Within r2SCAN meta-GGA, CaCO2(SO4) [C2] is found to have a mass density of 2.22 g/cm3, a decomposition energy (negative if stable) of 78 meV atom⁻¹ and a cohesive energy of the solid of 5.27 eV per atom. Within PBE0, rubidium hexafluorogermanate (Rb₂GeF₆) [P3̄m1, No. 164] is found to have a calculated smallest valence-to-conduction band separation at the same k-point of 9.33 eV, a mass density of 4.01 g/cm3 and a decomposition energy (negative if stable) of 7 meV atom⁻¹. Within HSE06 hybrid DFT, Ba1 O1 Se1 Sr1 [P4/nmm, No. 129] is found to have a calculated energy gap of 2.99 eV. chromium tantalate (CrTaO₄) [Cmmm, No. 65] (start: r²SCAN) was studied in DFT (r2SCAN), where its r²SCAN bandgap before the G₀W₀ correction equals 1.01 eV. Within r2SCAN meta-GGA, Ge2 La1 Ni2 [I4/mmm, No. 139] is found to have a formation energy per atom of -0.70 eV per atom. Within r2SCAN+rVV10, Cd1 Cl2 O5 V2 [P2₁/m, No. 11] is found to have a calculated energy gap of 0.89 eV. FeV2SbO8 [Imm2] was studied in r2SCAN+U, where its volume equals 10.4 Å³ per atom. Within r2SCAN+U, Li2NiFe3F12 [P321] (remark: the magnetic order is undecided) is found to have a largest atomic magnetic moment of 4.07 Bohr magnetons, a magnetization of 0.24 T and an energy change from FM to the most stable non-FM ordering of -48 meV per magnetic atom. Within r2SCAN meta-GGA, C4 Cu1 K3 [R3̄m, No. 166] is found to have an optical dielectric constant calculated with r2SCAN of 2.88. Within r2SCAN+rVV10, Ta6C3O [R-3m] is found to have a mass density of 14.25 g/cm3, a decomposition energy (negative if stable) of 39 meV atom⁻¹, a cohesive energy of the solid of 8.62 eV per atom and a Fermi-level density of states of 0.28 per eV per atom. Sr2LuTaO6 [Fm-3m] was studied in HSE06 hybrid DFT, where its calculated energy gap equals 5.11 eV. Within r2SCAN meta-GGA, Ba4 O10 Ru3 [Cmce, No. 64] is found to have a largest atomic magnetic moment of 1.08 Bohr magnetons, a magnetization of 0.00 T and an energy change from FM to the most stable non-FM ordering of -25 meV per magnetic atom. Measurements on it find an ordered moment of 1 μB (for Ru, roughly, the largest, on the Ru at the trimers' ends). Within HSE06 hybrid DFT, Br4 Nb1 O1 Tl1 [P4, No. 75] is found to have a calculated energy gap of 2.38 eV. Within HSE06 hybrid DFT, F2 Hg4 Se1 [Fmm2, No. 42] is found to have a calculated energy gap of 1.69 eV. Sr(N3)2 [C2/c] was studied in r2SCAN+rVV10, where its mass density equals 2.85 g/cm3, its decomposition energy (negative if stable) equals 80 meV atom⁻¹ and its cohesive energy of the solid equals 4.63 eV per atom. When Sr(N3)2 (Fddd) is measured, the density is 2.73 g/cm³. Ba1 Rb1 Si4 [C222₁, No. 20] was studied in r2SCAN meta-GGA, where its formation energy per atom equals -0.13 eV per atom. Ag1 As2 La1 [Pnma, No. 62] was studied in r2SCAN meta-GGA, where its mass density equals 7.19 g/cm3, its decomposition energy (negative if stable) equals -28 meV atom⁻¹, its cohesive energy of the solid equals 4.09 eV per atom and its Fermi-level density of states equals 0.123 per eV per atom. Cl7 Mn2 Rb3 [I4/mmm, No. 139] was studied in r2SCAN+rVV10, where its volume equals 27.0 Å³ per atom. Measurements on Cl7 Mn2 Rb3 (I4/mmm) find a volume of 28.21 Å³/atom (diffraction). Gd2LuCoS6 [P21/c] was studied in r2SCAN meta-GGA, where its volume equals 20.2 Å³ per atom. Within r2SCAN+rVV10, Cl6 Mo1 Rb1 V1 [P3m1, No. 156] is found to have a calculated energy gap of 1.49 eV. Within r2SCAN+U+rVV10, K3 Mn5 Na2 O10 [C2/m, No. 12] is found to have a mass density of 4.18 g/cm3 and a decomposition energy (negative if stable) of 11 meV atom⁻¹. Within r2SCAN meta-GGA, Co3 Ni1 S4 [C2, No. 5] is found to have a net spin moment of 0.12 Bohr magnetons per atom. potassium carbide (K₂C₂) [I4₁/acd, No. 142] was studied in HSE06 hybrid DFT, where its calculated energy gap equals 4.52 eV. F4 Rb1 Ti1 [Imma, No. 74] was studied in r2SCAN meta-GGA, where its calculated smallest valence-to-conduction band separation at the same k-point equals 0.99 eV.